Calculated properties

Within DFT (r2SCAN), PdSnTeSe3 (P21) (-1% uniaxial strain along [010]) is found to have a unit-cell edge length a of 6.593 Å, a length of lattice vector b of 6.094 Å, a cell parameter along the c axis of 7.948 Å, a mass per unit volume of 6.132 g/cm^3, a mean distance to the closest neighbouring atom of 2.544 Å and a shortest bond length from Pd to its first coordination sphere of 2.443 Å. Within HSE06+D3, monoclinic C$_{14}$H$_{14}$Cl$_{2}$N$_{2}$O$_{4}$Pt (C2/c) is found to have a unit-cell edge length a of 13.32 Å, a length of lattice vector b of 8.215 Å, a cell parameter along the c axis of 14.86 Å, a mass per unit volume of 2.223 g/cm^3, a mean distance to the closest neighbouring atom of 1.232 Å and a β angle of the conventional unit cell of 96.79 °. When it is measured, a = 13.056, b = 8.203, c = 15.312 Å (single crystal, 150 K, single-crystal X-ray diffraction, on the paper's own axes). Pb2NiAsO6 (I4/mmm) was studied in PBE+U, where its unit-cell edge length a equals 5.558 Å and its cell parameter along the c axis equals 7.846 Å. Within DFT (r2SCAN), Sr3N2 (C2/m) (-1.5% uniaxial strain along [100]) is found to have a unit-cell edge length a of 15.70 Å, a length of lattice vector b of 4.091 Å, a cell parameter along the c axis of 10.12 Å, a mass per unit volume of 4.530 g/cm^3, a mean distance to the closest neighbouring atom of 2.551 Å and a shortest bond length from N to its first coordination sphere of 2.474 Å. Within DFT (r2SCAN), monoclinic Ir$_{2}$Ga$_{5}$ (C2/c) (-3% strain applied along the [010] axis) is found to have a unit-cell edge length a of 13.18 Å, a length of lattice vector b of 4.635 Å, a cell parameter along the c axis of 7.538 Å, a mass per unit volume of 10.90 g/cm^3, a mean distance to the closest neighbouring atom of 2.497 Å and a shortest bond length from Ga to its first coordination sphere of 2.466 Å. Within DFT (r2SCAN), orthorhombic Ru$_{4}$NiCu$_{3}$Al$_{8}$ (Amm2) (biaxially strained by -0.5% in the (010) plane) is found to have a unit-cell edge length a of 2.987 Å, a length of lattice vector b of 5.869 Å, a cell parameter along the c axis of 23.56 Å, a mass per unit volume of 6.991 g/cm^3, a mean distance to the closest neighbouring atom of 2.533 Å and a shortest bond length from Ru to its first coordination sphere of 2.509 Å. Within DFT (r2SCAN), trigonal Ba$_{3}$FeTa$_{2}$O$_{9}$ (P$\bar{3}$m1) (biaxially strained by +1.5% in the (0001) plane) is found to have a unit-cell edge length a of 5.861 Å, a cell parameter along the c axis of 7.033 Å, a mass per unit volume of 7.728 g/cm^3, a mean distance to the closest neighbouring atom of 2.169 Å, a maximum distance from Ta to its first-shell neighbors of 2.096 Å and a lattice strain perpendicular to the (0001) planes of -1.179 %. hexagonal Eu$_{2}$AuZn$_{2}$Sb$_{3}$ (P6$_{3}$/mmc) (at 0.5 gigapascals) was studied in DFT (PBEsol), where its unit-cell edge length a equals 4.584 Å, its cell parameter along the c axis equals 22.07 Å, its mass per unit volume equals 8.244 g/cm^3, its mean distance to the closest neighbouring atom equals 2.819 Å and its mean bond length between the Eu site and its 12 nearest neighbours equals 3.366 Å. Within DFT (PBEsol), Mg3MnO4 (Pmmm) (-1.6% biaxial strain in the (010) plane) is found to have a unit-cell edge length a of 2.952 Å, a length of lattice vector b of 4.314 Å, a cell parameter along the c axis of 5.955 Å, a mass per unit volume of 4.201 g/cm^3, a mean distance to the closest neighbouring atom of 2.082 Å and a shortest bond length from Mn to its first coordination sphere of 2.146 Å. Within DFT (PBEsol), monoclinic IrPtCo$_{6}$Si$_{4}$ (Pm) (biaxially strained by +0.5% in the (001) plane) is found to have a unit-cell edge length a of 5.155 Å, a length of lattice vector b of 3.750 Å, a cell parameter along the c axis of 7.036 Å, a mass per unit volume of 10.42 g/cm^3, a mean distance to the closest neighbouring atom of 2.293 Å and a shortest bond length from Ir to its first coordination sphere of 2.399 Å. Within r²SCAN+rVV10, trigonal TiMo$_{2}$Se$_{2}$Te$_{4}$ (P3m1) is found to have a unit-cell edge length a of 3.523 Å, a cell parameter along the c axis of 21.12 Å, a mass per unit volume of 6.643 g/cm^3 and a mean distance to the closest neighbouring atom of 2.671 Å. Fe2BiSbO8 (Immm) was studied in hybrid DFT (HSE06), where its unit-cell edge length a equals 6.294 Å, its length of lattice vector b equals 6.502 Å, its cell parameter along the c axis equals 6.727 Å, its mass per unit volume equals 6.881 g/cm^3, its mean distance to the closest neighbouring atom equals 1.997 Å and its shortest bond length from Sb to its first coordination sphere equals 1.978 Å. Within DFT (r2SCAN), TiMoMn4 (F-43m) is found to have a unit-cell edge length a of 6.650 Å, a mass per unit volume of 8.210 g/cm^3, a mean distance to the closest neighbouring atom of 2.471 Å, a shortest bond length from Mo to its first coordination sphere of 2.760 Å and a maximum distance from Mo to its first-shell neighbors of 2.880 Å. hexagonal ordered SrZnGe$_{0.5}$Sn$_{0.5}$ (P$\bar{6}$m2) was studied in DFT (PBEsol), where its unit-cell edge length a equals 4.450 Å, its cell parameter along the c axis equals 8.939 Å, its mass per unit volume equals 5.386 g/cm^3 and its mean distance to the closest neighbouring atom equals 2.831 Å. tetragonal Fe$_{3}$N$_{2}$ (I4/mmm) (magnetic ordering: ferromagnetic) was studied in DFT (r2SCAN), where its unit-cell edge length a equals 2.855 Å, its cell parameter along the c axis equals 11.82 Å, its mass per unit volume equals 6.744 g/cm^3 and its mean distance to the closest neighbouring atom equals 1.951 Å. monoclinic C$_{5}$H$_{5}$FIN (P2$_{1}$/m) (at 3 gigapascals) was studied in HSE06+D3, where its unit-cell edge length a equals 6.523 Å, its length of lattice vector b equals 5.765 Å, its cell parameter along the c axis equals 8.001 Å, its mass per unit volume equals 2.533 g/cm^3, its mean distance to the closest neighbouring atom equals 1.205 Å and its shortest bond length from C to its first coordination sphere equals 1.076 Å.